r²SCAN gives WHfSe₂Te₂ in P6̄m2, hexagonal (remark: doubtful: it includes the strain energy of another functional's geometry) a formation energy of -0.52 eV per atom.
GGA-PBE gives δ-molybdenum monocarbide a formation energy of 0.10 eV per atom. In experiments on MoC (phase not stated), the formation enthalpy is -28.5 kJ/mol (298.15 K).
WC gives A15 Mo₃Ga (remark: doubtful: it includes the strain energy of another functional's geometry) a formation energy of -0.16 eV per atom. In the lab, it shows a formation enthalpy of -66.4 kJ/mol (powder, high-temperature direct synthesis calorimetry).
GGA-PBEsol gives HfZr2TiN4 in Pmm2 a formation energy of -1.87 eV per atom.
r2SCAN+rVV10 predicts that CdGeCO in P3m1, trigonal has a formation energy of 0.41 eV per atom.
PW91 gives Pb₂TiSnO₆ in P4/mmm, tetragonal (remark: doubtful: it includes the strain energy of another functional's geometry) a formation energy of -1.82 eV per atom.
r²SCAN gives rutile tungsten dioxide a formation energy of -2.01 eV per atom. In experiments on WO2 (P21/c), the formation enthalpy is -134 kcal/mol.
GGA-PBE gives Co₃Te₄ in Fd3̄m, cubic a formation energy of -0.13 eV per atom.